Within PBE, Mg3ZnO4 in #139 is found to have a calculated band-gap energy of 2.35 eV.
L12 HfIr3 (+1.2% biaxial strain parallel to (001)) was studied in PBEsol, where its calculated band-gap energy equals 0.00 eV.
Within PBE, T2-MgAl2C2 (under 8 GPa) is found to have a calculated band-gap energy of 1.71 eV.
Within PBE, In2AlN3 in P-3m1 (+2.4% uniaxial strain along [0001]) is found to have a calculated band-gap energy of 0.68 eV.
Within HSE06@PBE, antifluorite Na2S in #225 is found to have a calculated band-gap energy of 3.48 eV.
TiAgAl in #107 (lattice fixed to that of TiCuAl) was studied in PBE, where its calculated band-gap energy equals 0.00 eV.
Within HSE06@PBE, 2H-Si (under 2 GPa) is found to have a calculated band-gap energy of 0.92 eV. In the lab, Si (4-layer polytype, P63/mmc) at ambient pressure shows a band gap of 1.2 eV (optical transmission).
Within PBEsol+SOC, CaF2-type PtGa2 is found to have a calculated band-gap energy of 0.00 eV. Experiment gives it a band gap of 0 eV (CaF2 type, a metal, no gap).
B1 PbSe was studied in HSE06@PBE, where its calculated band-gap energy equals 0.57 eV. When it is measured, the band gap is 0.26 eV (halite, 298 K).
Within PBE+D3(BJ), alpha-quartz SiO2 (-1% biaxial strain parallel to (0001)) is found to have a calculated band-gap energy of 5.90 eV. Experimentally, unstrained SiO2 (quartz, P3121) has a band gap of 9.0 eV (approximate).
CaZn2P2 in #164 was studied in HSE06@PBE, where its calculated band-gap energy equals 1.57 eV.
layered LiRhO2 in R-3m was studied in PBEsol, where its calculated band-gap energy equals 1.36 eV.
NaCl-type SrS ([001]–[110] shear strain: +3%) was studied in GW (G0W0@PBE), where its calculated band-gap energy equals 3.81 eV. When unstrained SrS (Fm-3m) is measured, the band gap is 4.1 eV.
SnSi in #216 was studied in HSEsol, where its calculated band-gap energy equals 1.05 eV.
Within HSE06@PBE, GaAlN2 in #156 (-1% biaxial strain parallel to (11-20)) is found to have a calculated band-gap energy of 4.29 eV.
rock-salt LiBr in #225 was studied in LDA, where its calculated band-gap energy equals 5.24 eV. In experiments on it, the band gap is 7.95 eV (NaCl structure).